First-principles data

NiTeSe (#156), +2% uniaxial strain along [0001] by WC => calculated energy gap 0.0 eV
rutile TiO2 (P42/mnm) by GW (G₀W₀@PBE) (remark: doubtful: the step to a band edge, which was taken from another method's bands, may not hold here) => calculated energy gap 3.1 eV; vs experimental value: band gap = 3.02 eV (rutile)
In2GaAlN4 (I-42m) by HSE06@PBE => calculated energy gap 1.7 eV
ordered Mg$_{0.75}$Zn$_{0.25}$O (#221), -0.5% uniaxial strain along [110] by WC => calculated energy gap 2.1 eV
CdI2-type SnSe$_{2}$, -1% biaxial strain in the (0001) plane by PBE+D3(BJ) => calculated energy gap 0.4 eV; vs experimental value: unstrained SnSe2 (P-3m1): band gap = 1.05 eV (approximate value)
InGaSSe (P-6m2), -1% uniaxial strain along [0001] by HSE06@PBE => calculated energy gap 1.3 eV
Al$_{5}$InN$_{6}$ (#164), +5.4% shear strain between [1-100] and [0001] by mBJ => calculated energy gap 4.0 eV
CrMoN$_{2}$ (#164) by r2SCAN+SOC (remark: doubtful) => calculated energy gap 0.0 eV
ordered Mg$_{0.5}$Cd$_{0.25}$Zn$_{0.25}$Te (#6) by HSE06@PBE => calculated energy gap 2.2 eV
WSeTe, isolated sheet, +2% uniaxial strain in its plane, at right angles to a shortest lattice vector, other dimensions held by GLLB-SC => calculated energy gap 1.8 eV
ordered In$_{0.5}$Ga$_{0.5}$Se, isolated sheet, +3.2% uniaxial strain along a shortest lattice vector by HSE03 => calculated energy gap 1.8 eV
MgSnTa$_{2}$O$_{8}$ (#38) by mBJ => calculated energy gap 3.5 eV
2H-WSe2 (P63/mmc), -4.5% uniaxial strain along [0001] by GW (G₀W₀@PBE) => calculated energy gap 1.0 eV; vs experimental value: unstrained WSe2 (layer-type, P63/mmc): band gap = 1.2 eV
LiCaSb (#129), +2% biaxial strain in the (001) plane by DFT-HSE06 => calculated energy gap 1.5 eV
TiTaO$_{4}$ (#31) by DFT-PBE => calculated energy gap 0.0 eV
LiAg$_{2}$Al (#123), P4/mmm order with 33% unlike pairs by DFT (LDA) => calculated energy gap 0.0 eV
CdSiAs$_{2}$ (#160), +1.2% biaxial strain in the (0001) plane by SCAN => calculated energy gap 0.0 eV; vs experimental value: unstrained CdSiAs2 (I-42d): band gap = 1.6 eV
CuAu-ordered Ga$_{0.5}$In$_{0.5}$P (#115), +2.4% biaxial strain in the (001) plane, other dimensions held by HSE06@PBE => calculated energy gap 1.4 eV; vs experimental value: unstrained Ga0.5In0.5P (phase not stated): band gap = 1.8 eV
GaAlO$_{3}$ (#160), +1.6% biaxial strain in the (11-20) plane, other dimensions held by DFT-PBEsol => calculated energy gap 2.7 eV; vs experimental value: GaAlO3 (alloy, R-3c): band gap = 6.45 eV (film, XPS energy-loss onset)
β-Si3N4 (P63/m), +2% uniaxial strain along [1-100], other dimensions held by GFN1-xTB (tight binding) => calculated energy gap 4.6 eV; vs experimental value: unstrained Si3N4 (amorphous): band gap = 5.0 eV (stoichiometric)
ZrTaSi2 (Pmm2), on the lattice of TiTaSi2 by SCAN => calculated energy gap 0.0 eV
GeSiO4 (Cmmm), -0.5% biaxial strain in the (100) plane by GW (G₀W₀@PBEsol) => calculated energy gap 5.3 eV
HfSiO$_{4}$ (#3), -2.25% uniaxial strain along [010] by HSE06@PBE => calculated energy gap 6.3 eV; vs experimental value: unstrained HfSiO4 (amorphous): band gap = 6.0 eV
Cs$_{2}$SiF$_{6}$ (#225) by MS2 => calculated energy gap 7.7 eV
Mn$_{2}$CoPtNi$_{12}$ (#139) by DFT-PBE => calculated energy gap 0.0 eV
Al$_{6}$P$_{5}$As (#21) by DFT-PBEsol => calculated energy gap 1.3 eV
LaLuAl$_{2}$O$_{6}$ (#44) by HSE06@PBE => calculated energy gap 6.5 eV
ZrSiC$_{2}$ (#160) by DFT-r2SCAN => calculated energy gap 1.3 eV
rhombohedral CrCl$_{3}$ (#148) by r2SCAN+rVV10 => calculated energy gap 2.4 eV; vs experimental value: optical gap = 1.76 eV (single crystal, low-temperature absorbance)
MnS$_{2}$ (#205), spins ferromagnetic by DFT-r2SCAN => calculated energy gap 0.0 eV
HfGeO$_{4}$ (#115), on the lattice of HfSnO4 by HSE06@PBE => calculated energy gap 1.5 eV
cubic perovskite PbTiO$_{3}$, started as Pm-3m by WC => calculated energy gap 1.6 eV